Simulation summary

InLiO (#123) by GGA-PBEsol -> average volume per atom 13.2 Å³ per atom
Ru6Ge2Si (#174), under biaxial strain of +1% in the (0001) plane by DFT-LDA -> average volume per atom 13.9 Å³ per atom
alpha-gallium(III) oxide (#167), under biaxial strain of -2% in the (0001) plane by GGA-PBEsol -> average volume per atom 9.5 Å³ per atom [lab value: unstrained Ga2O3 (C2/m): volume 10.44 Å³/atom (273 K, diffraction)]
Hf2TiIrSi4 (#6), -0.75% uniaxial deformation along [010] by r²SCAN -> average volume per atom 15.6 Å³ per atom
Ba2ZrSnO6 (#123), -1.5% uniaxial deformation along [001] by GGA-PBEsol -> average volume per atom 14.2 Å³ per atom
PbHgSe2 (#166) by r²SCAN -> average volume per atom 26.5 Å³ per atom
MgZn2O3 (#36), Cmc21-ordered, unlike-pair fraction 33% by GGA-PBEsol -> average volume per atom 11.9 Å³ per atom
Y3Pd4 (#148) by PET-OMat-S (machine-learned potential) -> average volume per atom 20.9 Å³ per atom
Chevrel-phase Mo6PbS8, under biaxial strain of -3% in the (0001) plane by SevenNet-0 (machine-learned potential) -> average volume per atom 18.4 Å³ per atom [lab value: unstrained Mo6PbS8 (R-3): volume 18.63 Å³/atom (diffraction)]
Zr2TiN3 (#71) by GGA-PBE -> average volume per atom 11.4 Å³ per atom
Rb2CaH4 (#139), under biaxial strain of -2% in the (110) plane by GGA-PBEsol -> average volume per atom 19.9 Å³ per atom [lab value: unstrained Rb2CaH4 (I4/mmm): volume 21.43 Å³/atom (diffraction)]
Ba3Sr2Cr5O15 (#65) by PBE+U -> average volume per atom 12.2 Å³ per atom